{"compound": "galena (PbS)", "method": "rev-vdW-DF2", "density [g/cm³]": 7.499, "mean distance to the nearest neighbour [Å]": 2.981, "lattice constant a [Å]": 5.962, "shortest distance from Pb to another atom [Å]": 2.981, "lab value": "density = 7500 kg/m³, or 7.5 g/cm³ (cubic, 299 K), a = 5.936 Å (galena)"}
{"compound": "Sr₃HfZr₂O₉", "space_group": "P4/mmm", "system": "+1% strain applied along the [001] axis", "method": "r2SCAN", "mean transverse strain [%]": -0.181}
{"compound": "delafossite PdCoO₂", "system": "-1.2% strain applied along the [11-20] axis", "method": "PET-OMAD-S (machine-learned potential)", "volume [Å³/atom]": 10.0}
{"compound": "ScSbSeTe₂", "space_group": "P2₁/m", "system": "-1.5% isotropic strain within the (001) plane", "method": "PET-OMAD-S+D3(BJ) (machine-learned potential)", "volume [Å³/atom]": 26.6}
{"compound": "monoclinic Gd₂O₃", "space_group": "C2/m", "system": "-3.6% isotropic strain within the (001) plane", "method": "rigid-ion Morse (force field)", "volume [Å³/atom]": 14.0, "lab value": "unstrained Gd2O3 (Ia-3): volume = 15.70 Å³/atom (diffraction)"}
{"compound": "AuGaCl₄", "space_group": "C2/m", "method": "PBE+D3(BJ)", "mean distance from the Ga site to its 6 nearest neighbours [Å]": 2.408}
{"compound": "ThB₂C", "space_group": "R-3m", "method": "r2SCAN+SOC", "density of states within about 0.4 eV of the Fermi level [states/eV per atom]": 0.229}
{"compound": "EuB₂S₄", "space_group": "P2₁/c", "method": "PBE+U", "lattice constant a [Å]": 6.499, "lattice constant b [Å]": 14.21, "lattice constant c [Å]": 6.136, "β of the conventional cell [°]": 109.5, "lab value": "a = 6.433, b = 14.099, c = 6.073 Å (crystal structure determination, on the paper's own axes)"}